[PBE0] K₃B₆O₁₀Cl (space group R3m), with r2SCAN cell and atomic positions: computed Eg^dir = 7.69 eV
[MS2] YNiAl₂ (space group Cmcm): mean atomic volume = 17.5 Å^3/atom
[r2SCAN+D3] srebrodolskite (Ca₂Fe₂O₅) (remark: in its own antiferromagnetic order): magnetic moment = 0.00 Bohr magnetons per atom
[r²SCAN] BaNd₂ZnO₅ (space group I4/mcm): high-frequency dielectric constant ε∞ = 4.44
[revTPSS] Mn₂ZnAs₂ (space group P3̄m1): E_form = -0.11 eV/atom
[r2SCAN+rVV10] 1T-PtS₂ (remark: without LO-TO splitting): top zone-centre optical mode = 344 cm⁻¹ [experimental value: PtS2 (P-3m1): highest zone-centre phonon = 343 cm⁻¹ (film, Raman)]
[BEEF-vdW] epsilon-FeSi: compression modulus = 218 GPa [experimental value: bulk modulus = 160 GPa (B20, powder, neutron diffraction)]
[PET-OMATPES (a learned potential that was trained on r2SCAN), at its own relaxed structure and not DFT's] Na2SO3 (space group P-3): mean atomic volume = 12.8 Å^3/atom [experimental value: volume = 13.10 Å³/atom (diffraction)]
[revPBE+D3] tetragonal BaWO₄ (remark: of the electrons alone, at long wavelengths): refractive index n = 1.84, birefringence = 0.000583 [experimental value: refractive index = 1.84]
[r2SCANh] ThO₂ (space group Fm3̄m): elastic stiffness constant C33 = 381 GPa, elastic stiffness constant C44 = 78.3 GPa, elastic stiffness constant C66 = 78.3 GPa [experimental value: C44 = 79.7 GPa (fluorite, single crystal, 300 K, ultrasonic pulse-echo)]
[r2SCAN+rVV10] zinc-blende ZnTe: E_form = -0.53 eV/atom [experimental value: formation enthalpy = -30 kcal/mol (298 K)]
[optB88-vdW] sphene (CaTiSiO₅) (space group C2/c): E_form = -3.31 eV/atom [experimental value: CaTiSiO5 (sphene): formation enthalpy = -619 kcal/mol]
[OFR2] CoPt₃ (space group Pm3̄m): site-resolved spin magnetic moment of Co = 2.13 Bohr magnetons, site-resolved spin magnetic moment of Pt = 0.24 Bohr magnetons [experimental value: ordered moment = 1.64 μB (for Co, polarized neutron diffraction), ordered moment = 0.26 μB (L1_2 ordered, for Pt, bulk, chemically ordered, polarized neutron scattering)]
[BEEF-vdW] Fe₂As (space group P4/nmm): unit cell dimension a = 3.785 angstrom, c-axis lattice parameter = 5.745 angstrom [experimental value: a = 3.627, c = 5.973 Å (Cu2Sb type)]
[r2SCAN+D3] BiTeI (space group P3m1): E_form = -0.41 eV/atom [experimental value: formation enthalpy = -82.58 kJ/mol (298 K, EMF data of Aliev and Babanly 2008)]
[r2SCAN+D4] chalcopyrite ZnSiAs2 (space group I-42d): unit cell dimension a = 5.584 angstrom, c-axis lattice parameter = 10.888 angstrom [experimental value: a = 5.61, c = 10.88 Å]
[MACE-MPA-0 (a learned potential that was trained on PBE), at its own relaxed structure and not DFT's] tetragonal TlSe (space group I4/mcm): mean atomic volume = 31.1 Å^3/atom [experimental value: volume = 28.02 Å³/atom (diffraction)]
[r2SCAN+rVV10] Mg₄₈Si₃₄O₈₅(OH)₆₂ (space group Pm): atomization energy per atom = 5.29 eV/atom
[revPBE+D3] alpha-CdSO₄ (space group Pmn2₁): computed Eg^dir = 3.53 eV
[MS2] Li2Pd3B (space group P4332): mean atomic volume = 12.8 Å^3/atom [experimental value: volume = 12.83 Å³/atom (diffraction)]
[r2SCANh] Ba3NiSb2O9 (space group P63mc): site-resolved spin magnetic moment of Ni = 1.68 Bohr magnetons
[r2SCAN+rVV10] Ag₆Mo₁₀O₃₃ (space group P1̄): unit cell dimension a = 7.500 angstrom, b lattice parameter = 8.068 angstrom, c-axis lattice parameter = 11.198 angstrom, angle between the b and c axes = 83.72 degrees, lattice angle β = 77.23 degrees, unit-cell parameter γ = 74.56 degrees
[LDA] Be₃Al₂Si₆O₁₈ beryl: E_form = -3.18 eV/atom [experimental value: formation enthalpy = -9007 kJ/mol (beryl, 298 K)]
[PBE] rock-salt LaP (space group Fm3̄m): mean atomic volume = 27.7 Å^3/atom [experimental value: volume = 27.34 Å³/atom (diffraction)]
[PBEsol] RbInS2 (space group C2/c): unit cell dimension a = 11.079 angstrom, b lattice parameter = 11.079 angstrom, c-axis lattice parameter = 15.553 angstrom, lattice angle β = 100.29 degrees [experimental value: a = 11.065, b = 11.064, c = 15.58 Å (single crystal, 153 K, single-crystal X-ray diffraction, on the paper's own axes)]
[optB88-vdW] calcite-type FeBO₃ (space group R3̄c): unit cell dimension a = 4.650 angstrom, c-axis lattice parameter = 14.483 angstrom [experimental value: a = 4.626, c = 14.493 Å (diffraction)]
[PBEsol] zircon GdVO₄: E_form = -3.06 eV/atom
[r2SCAN+rVV10] γ-Ni₃₁Si₁₂: elastic stiffness constant C33 = 344 GPa, elastic stiffness constant C44 = 67.3 GPa, elastic stiffness constant C66 = 81.5 GPa
[PBEsol] tetragonal Mn2B (space group I4/mcm): E_form = -0.44 eV/atom [experimental value: formation enthalpy = -91.6 kJ/mol (tetragonal, 298 K)]
[OFR2] TmAu₃ (space group Pmmn): unit cell dimension a = 4.933 angstrom, b lattice parameter = 6.009 angstrom, c-axis lattice parameter = 5.057 angstrom [experimental value: a = 5.068, b = 6.03, c = 4.93 Å (diffraction, on the paper's own axes)]
[PBE] full-Heusler Ni₂HfSn (space group Fm3̄m): unit cell dimension a = 6.287 angstrom [experimental value: a = 6.24 Å (diffraction)]
[rVV10] NaV₂O₄ (space group C2/c): unit cell dimension a = 11.765 angstrom, b lattice parameter = 5.785 angstrom, c-axis lattice parameter = 5.041 angstrom, lattice angle β = 105.77 degrees